Calculations on tetragonal HoAu3 (I4/mmm) (no spin) with r²SCAN yield a volume of 19.6 Å³ per atom. Experiment gives HoAu3 (Pmmn) a volume of 19.13 Å³/atom (diffraction).